Simulation summary

[r2SCAN+rVV10] RaSr2Se3 [P-3m1]: calculated smallest direct band-gap energy Eg,dir = 2.85 eV, calculated Eg^SOC = 2.33 eV
[hybrid DFT (HSE06)] MnOF [Imma]: calculated smallest direct band-gap energy Eg,dir = 3.47 eV
[hybrid DFT (HSE06)] cesium sodium plutonium bromide (CsNaPuBr6) [No. 163]: calculated smallest direct band-gap energy Eg,dir = 2.34 eV
[hybrid DFT (HSE06)] potassium nickel iridium fluoride (KNiIrF6) [No. 74]: calculated smallest direct band-gap energy Eg,dir = 3.99 eV, calculated Eg^SOC = 3.78 eV
[hybrid DFT (HSE06)] rubidium potassium ruthenium oxide (Rb2K2RuO4) [No. 12]: calculated smallest direct band-gap energy Eg,dir = 2.13 eV
[r2SCAN+rVV10] C18H8Cl2F3N5O2 [No. 2]: calculated smallest direct band-gap energy Eg,dir = 2.22 eV
[hybrid DFT (HSE06)] RuHCl5 [No. 15]: calculated smallest direct band-gap energy Eg,dir = 1.94 eV
[hybrid DFT (HSE06)] barium cerium iodide (BaCeI4) [No. 15]: calculated smallest direct band-gap energy Eg,dir = 0.88 eV
[hybrid DFT (HSE06)] BaBO2(OH) [No. 14]: calculated smallest direct band-gap energy Eg,dir = 5.87 eV, calculated Eg^SOC = 5.77 eV
[hybrid DFT (HSE06)] cobalt indium chromium sulfide (CoInCrS3) [No. 11]: calculated smallest direct band-gap energy Eg,dir = 0.93 eV
[hybrid DFT (HSE06)] nickel gallium oxide (NiGa2O4) [No. 74]: calculated smallest direct band-gap energy Eg,dir = 3.12 eV [expt.: NiGa2O4 (alloy, Fd-3m): band gap 3.8 eV (film, spectroscopic ellipsometry)]
[hybrid DFT (HSE06)] silver magnesium neptunium sulfide (Ag2MgNpS4) [No. 10]: calculated smallest direct band-gap energy Eg,dir = 1.88 eV